We ran r2SCAN+D3(BJ) on cubic calcium titanium fluoride CaTiF₆ in Fm-3m, no. 225 and found that its volume per atom is 17.4 Å3/atom. As measured, CaTiF6 (R-3m) has a volume of 16.99 Å³/atom (diffraction).
When NiGaF6 in R-3 is calculated with r²SCAN, the volume per atom is 11.4 Å3/atom.
We ran HSE on rhombohedral Mg₂GeZn₂O₅ in R3m, no. 160 and found that its volume per atom is 12.7 Å3/atom.
We ran AM05 on hexagonal tantalum molybdenum nitride Ta₃MoN₄ in P-6m2, no. 187 and found that its volume per atom is 10.4 Å3/atom.